According to DFT (PBE), orthorhombic hafnium germanate (HfGeO4) in Cmmm has a mean atomic volume of 11.5 Å³/atom. In experiments on HfGeO4 (I41/a), the volume is 10.34 Å³/atom (diffraction). According to DFT (PBEsol), SiGe in P3m1 (+1.5% biaxial strain in the (0001) plane) has a lattice parameter along the a axis of 3.991 angstrom, a unit-cell parameter c of 9.552 angstrom, a ρ of 3.807 g/cm^3, a ⟨dNN⟩ of 2.396 angstrom, a shortest Si–X distance (X in the first shell) of 2.348 angstrom and a maximum distance from Si to its first-shell neighbors of 2.433 angstrom. At the PET-MAD-S 1.6 (machine-learned potential) level, orthorhombic CsKCa2Sb2 in Pmmm shows a G_Hill of 9.82 GPa and an aggregate Young's modulus Y (VRH) of 25.38 GPa. At the DFT (PBE) level, SrCo9P5 in P63/mmc shows a mean atomic volume of 12.7 Å³/atom. At the vdW-DF-C09 level, orthorhombic RbVCrO6 in Imma (remark: doubtful) shows a hole effective mass (harmonic mean over directions) of 0.875 m_e. At the DFT (PBE) level, trigonal MnTiP2 in P-3m1 shows a magnetic moment per atom of 0.64 Bohr magnetons per atom. At the PET-OMat-S (machine-learned potential) level, trigonal PtCo2Si6 in P-3m1 shows a bulk modulus K of 146 GPa. According to DFT (r2SCAN), Ta2MoIn in Fm-3m has a D(EF) of 1.468 states/eV per atom and an average Fermi velocity of 2.331 10⁵ m/s. According to HSE06@PBE, elpasolite Cs2LiYCl6 in Fm-3m has a theoretical electronic band gap of 6.56 eV. When Cs2LiYCl6 (Fm-3m) is measured, the band gap is 7.5 eV (estimate from optical spectroscopy). At the PBE+D3(BJ) level, trigonal HfTi4Se10 in P-3m1 (at p = 4.5 GPa) shows a lattice parameter along the a axis of 3.454 angstrom, a unit-cell parameter c of 28.33 angstrom, a ρ of 6.580 g/cm^3, a ⟨dNN⟩ of 2.540 angstrom, a shortest Hf–X distance (X in the first shell) of 2.614 angstrom and a maximum distance from Hf to its first-shell neighbors of 2.614 angstrom. At the DFT (PBEsol) level, cubic PtNiSi in F-43m (under biaxial strain of +1.5% in the (110) plane) shows a ρ of 11.27 g/cm^3, a ⟨dNN⟩ of 2.360 angstrom, a shortest Si–X distance (X in the first shell) of 2.356 angstrom, a maximum distance from Si to its first-shell neighbors of 2.407 angstrom and an out-of-plane strain normal to (110) of -1.877 %. At the DFT (PBEsol) level, CsCl-type rubidium chloride (under biaxial strain of +3% in the (111) plane) shows an εs of 9.6. When unstrained RbCl (NaCl type, Fm-3m) is measured, the static permittivity is 4.92. According to DFT (PBE), RuNi2AgAl4 in R-3m (+3.6% biaxial strain in the (0001) plane, other dimensions held) has a ⟨dNN⟩ of 2.538 angstrom, a shortest Al–X distance (X in the first shell) of 2.490 angstrom and a maximum distance from Al to its first-shell neighbors of 3.175 angstrom. According to DFT-LDA, monoclinic InAlPBi in Pm has a ρ of 5.741 g/cm^3, a ⟨dNN⟩ of 2.526 angstrom, a lattice parameter along the a axis of 7.426 angstrom, a cell parameter along the b axis of 4.258 angstrom, a unit-cell parameter c of 7.433 angstrom and a conventional unit cell angle β of 110.0 degrees. At the DFT (PBE) level, tetragonal WMoO6 in P4mm shows an E_f of -2.06 eV/atom. At the DFT (PBE) level, orthorhombic SrPbZrTiO6 in Pmm2 (remark: doubtful: it includes the strain energy of another functional's geometry) shows an E_f of -2.79 eV/atom.